Simulation summary

crystal; symmetry; system; functional; remark; result; lab value
Ge2C3; R3m; -; rev-vdW-DF2; -; "lattice constant a 2.907 Å; lattice constant c 46.57 Å; density 5.298 g/cm³; mean distance to the nearest neighbour 1.807 Å; mean spacing of the layers 15.52 Å"; -
Al2NbRuTi (110); I4mm; 6.5 Å film; r2SCAN; -; density of states within about 0.2 eV of the Fermi level 0.538 states/eV per atom; -
zinc-blende GaP; F-43m; (110) surface, 3.8 Å film; revPBE; -; calculated smallest direct gap 2.244 eV; bulk GaP (zincblende, F-43m): smallest direct gap = 2.78 eV (300 K, at zone centre)
F3Lu; P-3m1; -; PW91; -; calculated band gap 6.75 eV; -
C3Ge4Si; P3m1; -; PBE; -; "lattice constant a 3.372 Å; lattice constant c 11.77 Å; density 5.083 g/cm³; mean distance to the nearest neighbour 1.986 Å; shortest distance between two atoms 1.568 Å"; -
ordered AlAs0.5Sb0.5; R3m; tin incorporated on the antimony sublattice (Sn_Sb), 1 in 7; PET-OMAD-S (machine-learned potential); -; substitution energy 1.15 eV; -
open-framework Si (Si24); -; neutral interstitial silicon (Si_i), 36-atom cell, from the pure elements; RPBE; doubtful: it includes the strain energy of another functional's geometry; defect formation energy 2.62 eV; -
N3Sc2Y; I4/mmm; -; PBE; doubtful: it includes the strain energy of another functional's geometry; energy of formation -1.81 eV per atom; -
ordered Ta0.5Nb0.5N (11-20); P-6m2; 5.9 Å film; PBEsol; doubtful; density of states at the Fermi level 0.680 states/eV per atom; -
K2PbSiTe4 (010); C2/m; 10.5 Å film; WC; doubtful: it includes the strain energy of another functional's geometry; surface energy 0.13 J/m²; -
S2Se2TiZr; P-3m1; -; LDA; -; density of states within about 0.4 eV of the Fermi level 0.210 states/eV per atom; -
ordered Sn0.5Si0.5O2 (110); C2221; 10.5 Å film; SevenNet-0 (machine-learned potential); -; surface energy 0.46 J/m²; -
Al3InN4Ti12; Im-3m; -; MACE-MPA-0 (machine-learned potential); -; "shear modulus (Hill average) 83.55 GPa; Young's modulus (Hill average) 209.7 GPa; highest zone-centre vibration of the computed cell 505.4 cm⁻¹; Poisson's ratio (Hill average) 0.255; longitudinal speed of sound in a polycrystal 7.269 km/s; transverse speed of sound in a polycrystal 4.169 km/s"; -
NbMn; R-3m; (10-10) surface, 6.0 Å film; LDA; doubtful; work function 3.84 eV; -
ordered PbS0.5Se0.5 (11-20); R-3m; 4.3 Å film; PBE; -; "mean distance to the nearest neighbour 2.761 Å; distance between the film's outermost nuclei 1.972 Å; shortest distance between two atoms 2.728 Å"; -
AlGa4InO12Sc2; P1; -; SevenNet-0 (machine-learned potential); -; energy of formation -2.37 eV per atom; -
HfSSe; P2/m; -; optB88-vdW; -; volume 23.7 Å³ per atom; -
Pb3S2Se (100); Imm2; 6.5 Å film; PET-OMAD-S (machine-learned potential); doubtful; surface energy 0.64 J/m²; -
C8Rb (10-10); P6/mmm; 17.1 Å film; LDA; -; "mean distance to the nearest neighbour 1.589 Å; distance between the film's outermost nuclei 17.79 Å; shortest distance between two atoms 1.417 Å"; -
Al3As2Sb; Cm; neutral arsenic monovacancy (V_As), 30-atom cell, from the pure elements; PBEsol; doubtful: it includes the strain energy of another functional's geometry; defect formation energy 4.01 eV; -
BiOS2Sb; -; two-dimensional crystal; PBEsol+D3(BJ); doubtful: it includes the strain energy of another functional's geometry; energy of mixing from Sb2OS2 and Bi2OS2 as such sheets 2.445 meV/atom; -
IrNaO6Sr3; R-3c; -; PBEsol; -; volume 13.8 Å³ per atom; volume = 14.08 Å³/atom (diffraction)
CdZn3O4; P3m1; (11-20) surface, 5.0 Å film; LDA; -; ionization potential 6.32 eV; -
TiGeSi2N4O2; P1; -; MACE-MPA-0+D3(BJ) (machine-learned potential); -; "shear modulus (Hill average) 47.20 GPa; Young's modulus (Hill average) 110.4 GPa; highest zone-centre vibration of the computed cell 867.2 cm⁻¹; energy of mixing from GeSiN2O and TiSiN2O in the Cc structure 24.98 meV/atom; Poisson's ratio (Hill average) 0.170; longitudinal speed of sound in a polycrystal 5.952 km/s"; -
Mg8S6SeTe; Cm; -; PBEsol; -; volume 24.1 Å³ per atom; -
alpha-quartz SiO2; P3221; (0001) surface, 10.9 Å film; PBE0@PBE; -; ionization potential 10.15 eV; SiO2 (amorphous): ionisation energy = 9.4 eV
CrLiRu2; Fm-3m; -; PBE; -; volume 12.3 Å³ per atom; -
ordered Sn0.75Si0.25O2; C2/m; neutral tin monovacancy (V_Sn) (site 2 of 2), 36-atom cell, from the pure elements; MACE-MPA-0 (machine-learned potential); -; defect formation energy 10.35 eV; -
ILi (110); Fm-3m; 6.4 Å film; r2SCAN; -; electron affinity 1.96 eV; ILi (Fm-3m): electron affinity = 1.4 eV
S2Ta; R-3m; two-dimensional crystal, 4 layers; rev-vdW-DF2; -; work function 5.27 eV; S2Ta (P63/mmc): work function = 5.6 eV
ordered Sn0.75Ge0.25O2; Cmmm; indium incorporated on the tin sublattice (In_Sn) (site 2 of 2), 1 in 6; vdW-DF2; doubtful: it includes the strain energy of another functional's geometry; substitution energy 1.19 eV; -
Bi2GeTe4; R3m; two-dimensional crystal, 1 layer; rev-vdW-DF2; doubtful; electron affinity 4.43 eV; -